Task: estimate the r2SCAN+rVV10 result for In₂Se₃ (#8).
Answer: B0 36 GPa
Experimentally, In2Se3 (beta' (monoclinic, layered), C2/m) has a bulk modulus of 41.7 GPa (powder, synchrotron XRD in diamond anvil cell).

Task: estimate the DFT (r2SCAN) result for Pd6Si (Cmcm).
Answer: magnetization M 0.00 μB per atom

Task: estimate the DFT (r2SCAN) result for Sr2IrTaO6 (I4/m).
Answer: density 8.47 g cm⁻³, E_hull (compound itself excluded from the hull) 12 meV per atom and cohesive energy (E_coh) 6.23 eV atom⁻¹

Task: estimate the DFT (r2SCAN) result for a (101)-oriented B₂CNi₂Sr surface (#139) (ISPIN = 1).
Answer: γ_surf 1.42 J m⁻²

Q: What does r2SCAN+rVV10 give for a (110)-oriented Nb₂Pt₃S₈ surface (#55)?
A: The IP is 5.58 eV.

Task: estimate the DFT (r2SCAN) result for Al₂Cd₂Hf₈N₅ (#156).
Answer: E_hull (compound itself excluded from the hull) 35 meV per atom and density of states at the Fermi level 0.30 per eV per atom

Task: estimate the DFT (r2SCAN) result for Ag₅Nb₈O₂₄ (#16).
Answer: B0 149 GPa

Q: What does r2SCAN+U+rVV10 give for CuNb₂O₉Sr₃ (#12)?
A: The maximum magnetic moment on an individual atom is 0.74 μ_B, the magnetic polarization J is 0.00 T and the min(E_non-FM) − EFM is -2 meV per magnetic atom.